First-principles data

BiTaTe₄ (Pmn2₁, no. 31) | DFT-PBE | calculated energy gap: 0.00 eV
BaSeO₄ (F4̄3m, no. 216) | DFT-PBEsol | calculated minimum direct band gap: 3.490 eV
cubic perovskite PbSnO₃ (Pm3̄m, no. 221) | DFT-PBEsol | volumetric mass density: 9.232 g/cm^3 | mean nearest-neighbor separation: 2.202 Å | cell length a: 4.067 Å | mean bond length between the Sn site and its 6 nearest neighbours: 2.033 Å [measured: PbSnO3 (phase not stated): density 8.1 g/cm³]
MoCu5 (R-3c), +3% biaxial strain in the (0001) plane | DFT (LDA) | cell length a: 4.545 Å | lattice parameter c: 24.55 Å | volumetric mass density: 9.383 g/cm^3 | mean nearest-neighbor separation: 2.529 Å | shortest bond length from Cu to its first coordination sphere: 2.522 Å | longest Cu bond length in the first coordination shell: 2.672 Å
GaTe (Pm-3m) | DFT-PBE | average volume per atom: 25.3 Å³ per atom [measured: GaTe (C2/m): volume 29.94 Å³/atom (diffraction)]
Mg₂SnGeO₆ (R3, no. 146) | DFT-PBE | average volume per atom: 10.8 Å³ per atom
half-Heusler YNiSb | DFT (LDA) | average volume per atom: 19.9 Å³ per atom [measured: volume 20.96 Å³/atom (diffraction)]
Fe₃N₄ (Fd3̄m, no. 227) | DFT-PBE | magnetic moment per atom: 0.41 μB/atom
Al₃B₅N₈ (Pmm2, no. 25), at a pressure of 1 GPa | GLLB-SC | average electron effective mass: 0.55 m0
ZrTiN2 (P4/mmm), -1.2% biaxial strain in the (001) plane | DFT-PBE | average volume per atom: 10.8 Å³ per atom
ZrTiSi₂ (Cmmm, no. 65) | PET-MAD-S 1.6 (machine-learned potential) | average volume per atom: 16.3 Å³ per atom
In₂TeSe (R3m, no. 160) | PET-OMat-S+D3(BJ) (machine-learned potential) | elastic stiffness c44: 11.06 GPa | ν_H: 0.261
SnBi₂Se₂Te₂ (R3m, no. 160) | DFT (LDA) | formation energy: -0.26 eV atom⁻¹
FeS (P63/mmc) | DFT-PBEsol | average volume per atom: 11.7 Å³ per atom [measured: FeS (P-62c): volume 15.10 Å³/atom (diffraction)]
antifluorite Mg₂Pb, constrained to the Mg₂Sn lattice | DFT-PBEsol | v_L (polycrystal): 3.798 km s⁻¹ | transverse wave speed c_T in a polycrystalline solid: 2.126 km s⁻¹ | elastic-constant Debye temperature T_D: 239.4 K [measured: unstrained Mg2Pb (Fm-3m): Debye temperature 244 K (300 K)]
LaY₂LuO₆ (Cm, no. 8), -0.75% isotropic strain within the (100) plane | MACE-MPA-0 (machine-learned potential) | average volume per atom: 14.5 Å³ per atom